Computed values

When PtSi2O4 (space group P2_1/c, No. 14) is calculated with MS0, the theoretical direct band gap is 1.383 eV.
We ran HSE06 on TaIrGe (space group P4/nmm, No. 129) (remark: doubtful: it includes the strain energy of another functional's geometry) and found that its ΔE relative to the F-43m configuration is 367.6 meV atom⁻¹.
When C5H9NO3S (space group P1, No. 1) is calculated with optB86b-vdW, the conduction-band effective mass is 3.32 m_e.
We ran MACE-MPA-0 (machine-learned potential) on Ti6Ga2O (space group Fm-3m) and found that its formation enthalpy is -0.91 eV atom⁻¹.
When BaAg2SiSe2Te2 (space group Fmm2, No. 42) is calculated with PBEsol, the volume is 27.9 Å^3/atom.
When BeCd3S4 (space group P-43m, No. 215) is calculated with LDA, the theoretical electronic band gap is 1.68 eV.
We ran r2SCAN+D3(BJ) on Ga2B4N3As3 (space group Amm2, No. 38) and found that its theoretical direct band gap is 1.261 eV.
We ran EAM (force field) on Ti3Ni2Cu (space group P-3m1, No. 164) and found that its volume is 14.3 Å^3/atom.
Experimentally, BaAl2B2O7 (R32) has an optical gap of 6.19 eV. When BaAl2B2O7 (space group Cmcm) is calculated with HSE06, the theoretical electronic band gap is 7.01 eV.
When L12 Fe3Ga (space group Pm-3m) (+1% uniaxial strain along [110]) is calculated with PBEsol+DMFT, the theoretical electronic band gap is 0.00 eV.
When W3MoSi2 (space group Fmm2) is calculated with PBEsol, the density of states within about 0.2 eV of the Fermi energy is 0.627 states/eV per atom.
We ran PET-MAD-S 1.6 (machine-learned potential) on Be2HgZnTeSe3 (space group Cm, No. 8) ((001) biaxial strain, ε = +0.8%) and found that its volume is 23.1 Å^3/atom.